Calculated properties

- SnGe2Se3 [Cm]: DFT (LDA) (remark: doubtful: it includes the strain energy of another functional's geometry) formation energy -0.29 eV/atom
- In4Al2As5N [#8]: PET-MAD-S 1.6 (machine-learned potential) formation energy -0.39 eV/atom
- Heusler LiPd2Ge [Fm-3m]: WC (remark: doubtful: it includes the strain energy of another functional's geometry) formation energy -0.61 eV/atom
- SnSi2N4 [#6]: DFT (PBEsol) formation energy -0.58 eV/atom
- Ga3AlAsN3 [#6]: PET-OMAD-S (machine-learned potential) formation energy -0.46 eV/atom
- TiWGe2Si2 [#22]: r²SCAN+D3(BJ)-ATM formation energy -0.24 eV/atom
- NbW3Se8 [#25]: r²SCAN+rVV10 formation energy -0.70 eV/atom
- Ti4Ni4Si3Ge [P-43m]: DFT (PBEsol) formation energy -0.80 eV/atom
- SiGe [#51]: vdW-DF-cx (remark: doubtful: it includes the strain energy of another functional's geometry) formation energy 0.02 eV/atom
- germanium(IV) oxide [#194]: revPBE+D3(BJ) formation energy -1.27 eV/atom [measured: GeO2 (hexagonal, P3121): formation enthalpy -132.2 kcal/mol, or -1.911 eV/atom (298 K)]
- Re3N [P-6m2]: DFT (r2SCAN) formation energy -0.10 eV/atom
- zirconium titanate [#13]: DFT (r2SCAN) (remark: doubtful: it includes the strain energy of another functional's geometry) formation energy -3.52 eV/atom [measured: ZrTiO4 (orthorhombic alpha-PbO2 type, disordered, Pbcn): formation enthalpy -3.481 eV/atom (powder, 298 K, oxide-melt solution calorimetry with tabulated oxide enthalpies)]
- dimagnesium silicate [#55]: MACE-MPA-0 (machine-learned potential) formation energy -2.80 eV/atom [measured: Mg2SiO4 (Pnma): formation enthalpy -2174 kJ/mol (298 K)]
- Th2SiGeO8 [I-4m2]: DFT (PBEsol) formation energy -3.12 eV/atom
- Al6TeS2Se3, 2D form: DFT (PBEsol) formation energy -0.66 eV/atom
- hafnium(IV) silicate [#216]: DFT (PBEsol) (remark: doubtful: it includes the strain energy of another functional's geometry) formation energy -3.11 eV/atom [measured: HfSiO4 (hafnon (zircon structure), I41/amd): formation enthalpy -2050.6 kJ/mol, or -3.5422 eV/atom (298 K, drop solution calorimetry)]
- IrRhZnGe [#216]: PET-OMat-S (machine-learned potential) formation energy -0.34 eV/atom
- Zr4CoAu [#97]: DFT (PBE) formation energy -0.29 eV/atom
- PtPI [#156]: PW91 (remark: doubtful: it includes the strain energy of another functional's geometry) formation energy -0.11 eV/atom
- TiSi3O8 [#71]: DFT (PBE) (remark: doubtful: it includes the strain energy of another functional's geometry) formation energy -2.61 eV/atom
- Pt2Pd2GeSi3 [Pm]: PET-OMAD-S (machine-learned potential) formation energy -0.64 eV/atom
- CuGaI3Br [#8]: PBE+D3(BJ) formation energy -0.58 eV/atom
- NaLaTe2 [#166]: DFT (r2SCAN) formation energy -1.68 eV/atom
- PdIrGe [#6]: PET-OMat-S (machine-learned potential) formation energy -0.25 eV/atom
- Ti2CuAl [#65]: MACE-MPA-0 (machine-learned potential) formation energy -0.22 eV/atom
- In2CTe [#160]: PET-OMAD-S+D3(BJ) (machine-learned potential) formation energy 0.53 eV/atom
- scheelite-type hafnium germanate: revPBE formation energy -2.46 eV/atom
- Pb3STe2 [I4/mmm]: DFT (PBEsol) formation energy -0.39 eV/atom
- TiIrSi2 [Pmc21]: DFT (r2SCAN) (remark: doubtful: it includes the strain energy of another functional's geometry) formation energy -0.55 eV/atom
- Ge2SSe [Pmn21]: DFT (r2SCAN) (remark: doubtful: it includes the strain energy of another functional's geometry) formation energy -0.23 eV/atom
- Te4Se5 [#1]: DFT (r2SCAN) (remark: doubtful: it includes the strain energy of another functional's geometry) formation energy 0.02 eV/atom
- SrPd2BiP [#107]: DFT (PBEsol) formation energy -0.68 eV/atom